DFT results

C<sub>5</sub>H<sub>5</sub>FIN in P2<sub>1</sub>/m, at 1.5 gigapascals / HSE06+D3 / average electron effective mass: 1.56 m_e
double perovskite Sr<sub>2</sub>NiWO<sub>6</sub> in I4/m, -2% uniaxial deformation along [001] / DFT (PBEsol) / net spin moment: 0.20 μB/atom
Sc<sub>2</sub>GeO<sub>4</sub> in R-3m, at 6 gigapascals / DFT (r2SCAN) / average electron effective mass: 0.62 m_e
Zr<sub>2</sub>Cr<sub>2</sub>CN<sub>3</sub> in Imm2, spin-unpolarized / DFT (r2SCAN) / mean density of states in a window of roughly ±0.4 eV centred on E<sub>F</sub>: 0.531 states/eV per atom
AlB2-type PuB<sub>2</sub>, +1% uniaxial deformation along [0001] / DFT (r2SCAN) (remark: not the ground state) / cell volume per atom: 11.9 Å³ per atom; vs expt.: unstrained PuB2 (P6/mmm): volume 11.38 Å³/atom (diffraction)
Hf<sub>3</sub>Mn<sub>2</sub>Ag in P4/mmm, at 15 gigapascals / DFT (PBEsol) / mean density of states in a window of roughly ±0.2 eV centred on E<sub>F</sub>: 0.748 states/eV per atom
BeZn<sub>3</sub>Se<sub>4</sub> in P-43m, -3% uniaxial deformation along [001] / MS-B86bl / average electron effective mass: 0.15 m_e
C<sub>4</sub>Cl<sub>4</sub>S<sub>3</sub> in P-1, at 3 gigapascals / r²SCAN+D3(BJ) / average electron effective mass: 1.43 m_e
2H-TaS<sub>2</sub> / DFT (r2SCAN) (remark: doubtful: it includes the strain energy of another functional's geometry) / structural energy difference relative to the P42/mnm form: -149.1 meV per atom
CoFe<sub>2</sub>Se<sub>4</sub> in C2/m / PET-OMat-S (machine-learned potential) / bulk modulus K: 72 GPa
YWN<sub>3</sub> in C2/m / MACE-MPA-0 (machine-learned potential) (remark: doubtful: it relaxed to a cell whose proportions differ from the given one's by over 8%) / lowest zone-center optical phonon frequency (negative if imaginary): 53.80 cm^-1
AgCuPS<sub>4</sub> in I-4 / DFT (PBEsol) / cell volume per atom: 20.8 Å³ per atom
Mg<sub>2</sub>TaN<sub>3</sub> in C2/c, +0.75% uniaxial deformation along [010] / mBEEF / average electron effective mass: 0.64 m_e
DyPtSb in I-4m2 / MACE-MPA-0 (machine-learned potential) / cell volume per atom: 23.9 Å³ per atom
orthorhombic tridymite (SiO2) in C2221, -1% uniaxial strain along [100] / MS-B86bl / calculated bandgap: 6.27 eV; vs expt.: unstrained SiO2 (quartz, P3121): band gap 9.0 eV (approximate)
Na<sub>2</sub>VS<sub>2</sub>F in C2/m, +3.38% shear, axes [010] and [100] / HISS (remark: doubtful: the result may have an error that comes from the set-up or the analysis) / maximum local spin moment: 1.849 μB
Fe<sub>10</sub>InSn in C2/m / DFT (PBEsol) / mean density of states in a window of roughly ±0.4 eV centred on E<sub>F</sub>: 0.897 states/eV per atom / spin polarization near E<sub>F</sub>: -10.05 % / maximum local spin moment: 2.433 μB
Mn4SnSe8 in R-3m, spins alternating (10-10) planes / hybrid DFT (HSE06) / maximum local spin moment: 4.221 μB
Nb<sub>3</sub>S<sub>2</sub> in I4/mmm / r²SCAN+rVV10 / mean density of states in a window of roughly ±0.2 eV centred on E<sub>F</sub>: 0.458 states/eV per atom
Si3Ge2Sn in I-4m2 / LAK / average electron effective mass: 0.30 m_e
KOsAlH<sub>6</sub> in P312 / DFT (r2SCAN) / E<sub>form</sub>: -0.29 eV/atom
Tl<sub>6</sub>WO<sub>12</sub> in R-3 / DFT (r2SCAN) / E<sub>form</sub>: -1.14 eV/atom
Lu3Zn4Si2 in P-62m / AM05 / cell volume per atom: 17.3 Å³ per atom
K<sub>2</sub>NaZrOF<sub>5</sub> in I4mm / DFT (PBEsol) / average electron effective mass: 0.57 m_e